Computed values

Crystal & Space group & Theory & Result & expt. \\
\hline
La$_{4}$Pt$_{3}$Ga$_{16}$ & No. 123 & r²SCAN & average volume per atom 19.7 Å³/atom & - \\
Ba$_{2}$InO$_{3}$F & No. 129 & HSE06 & calculated minimum direct band gap 4.44 eV; calculated band gap with SOC 3.62 eV & band gap 4.28 eV (powder, diffuse reflectance) \\
Rb$_{2}$PaU$_{3}$O$_{12}$ & No. 166 & r²SCAN & calculated VBM-to-CBM gap of the insulating spin channel 2.82 eV & - \\
ScZrAu$_{2}$Ga$_{2}$ & No. 187 & r²SCAN & absolute value of the nuclear quadrupole coupling constant of zirconium 21.0 MHz; highest Zr NQR frequency 6.29 MHz; zz component of the Ga electric-field-gradient tensor in its principal axis system 5.53 ×10²¹ V/m²; asymmetry parameter of the electric field gradient at Ga 0.00; absolute value of the nuclear quadrupole coupling constant of gallium 22.9 MHz; highest Ga NQR frequency 11.4 MHz & - \\